Fe6AlGe (space group P4/mmm, #123); MACE-MPA-0 (machine-learned potential) (remark: without LO-TO splitting); highest-frequency Γ mode without LO–TO splitting 327 cm-1
P2Te2S (space group R-3m); HSE06+D3(BJ) (remark: doubtful); electron band mass 0.10 m_e
Ti3Zn2Cd (space group Cmmm); PBEsol; net magnetization 0.22 μ_B/atom
MgS (space group P4_2/mnm, #136), (110) plane strained biaxially by +1%; r2SCAN; strain energy 1.405 meV atom⁻¹; avg. in-plane stress (+ = tension) 0.982 GPa
Cs2Ag2TiTe4 (space group C222); DD-RSH-CAM; calculated band-gap energy 2.11 eV
NaScO2 (space group P63/mmc); r2SCAN; average volume per atom 11.8 A^3/atom; vs measured: NaScO2 (R-3m): volume = 11.77 Å³/atom (diffraction)
HfTi2Zr6Ag3 (space group Cmmm, #65); r2SCAN; average volume per atom 20.5 A^3/atom
TiRhAs (space group F-43m, #216); HLE17; electron band mass 0.65 m_e
La2Co2Al (space group Immm, #71); HISS; average volume per atom 20.6 A^3/atom
Sr4CoAu (space group P4/mmm, #123); PBEsol; calculated band-gap energy 0.00 eV
Nb2Mo4IrAl (space group Pm, #6); LDA; electronic DOS in a window of about ±0.2 eV centered on the Fermi energy 1.167 states/eV per atom
ordered AlAs0.5Sb0.5 (space group P-4m2, #115), -1.5% [110] uniaxial strain; r2SCAN; mean lateral strain ε_lat 0.491 %